SCAN+rVV10 gives Cd2ZnS2Se in R3 a theoretical maximum bandgap in the neighbourhood of the Fermi energy of 1.283 eV and a theoretical E_gap (HOMO-LUMO) of 1.283 eV.
DFT-HSE06 gives Ge3Si5 in P-4m2 a theoretical maximum bandgap in the neighbourhood of the Fermi energy of 1.048 eV and a theoretical E_gap (HOMO-LUMO) of 1.048 eV.
DFT-HSE06 gives vacancy-ordered double perovskite rubidium hexachloroplatinate in Fm-3m a theoretical maximum bandgap in the neighbourhood of the Fermi energy of 3.270 eV and a theoretical E_gap (HOMO-LUMO) of 3.270 eV.
HSE03 predicts that a two-dimensional crystal of HfPtSe2Te2 has a theoretical maximum bandgap in the neighbourhood of the Fermi energy of 0.608 eV and a theoretical E_gap (HOMO-LUMO) of 0.608 eV.
r2SCAN0 gives a neutral O interstitial in SnGeSi12 in R3m (56-atom cell) a theoretical maximum bandgap in the neighbourhood of the Fermi energy of 1.125 eV and a theoretical E_gap (HOMO-LUMO) of 1.125 eV.
mBJ predicts that Ag2GaBSe4 in I-4 has a theoretical maximum bandgap in the neighbourhood of the Fermi energy of 1.877 eV and a theoretical E_gap (HOMO-LUMO) of 1.877 eV.
HSE06+D3(BJ) predicts that the Vac_Se^{0} defect (next to 3 Hf) in Hf2SnSe6 in C2/m (calculated in a cell of 27 atoms) has a theoretical maximum bandgap in the neighbourhood of the Fermi energy of 0.749 eV and a theoretical E_gap (HOMO-LUMO) of 0.000 eV.
DFT-HSE06 predicts that CaLaCuSe2Te in Cmcm has a theoretical maximum bandgap in the neighbourhood of the Fermi energy of 1.571 eV and a theoretical E_gap (HOMO-LUMO) of 1.571 eV.
PBEsol0 gives GaAl5As5Sb in Pm a theoretical maximum bandgap in the neighbourhood of the Fermi energy of 2.119 eV and a theoretical E_gap (HOMO-LUMO) of 2.119 eV.
DFT-HSE06 predicts that the Vac_Sb^{0} defect (site 3 of 4) in In4GaAsSb4 in Imm2 (calculated in a cell of 30 atoms) has a theoretical maximum bandgap in the neighbourhood of the Fermi energy of 0.307 eV and a theoretical E_gap (HOMO-LUMO) of 0.000 eV.
HISS predicts that the Si_Ga defect (site 4 of 4) in ScGa4Al3N8 in Cm (substitution level 1/8) has a theoretical maximum bandgap in the neighbourhood of the Fermi energy of 3.967 eV, a theoretical E_gap (HOMO-LUMO) of 1.001 eV, a total magnetic moment per cell of 1 μB and a maximum local spin moment of 0.160 μB.
DFT (LDA) gives Ag substituting for Mg in MgCu2SiS4 in Pmn21 (1 in 4) a theoretical maximum bandgap in the neighbourhood of the Fermi energy of 1.574 eV and a theoretical E_gap (HOMO-LUMO) of 0.000 eV. In experiments on undoped MgCu2SiS4 (Pmn21), the band gap is 3.2 eV (powder, UV/Vis/NIR diffuse reflectance).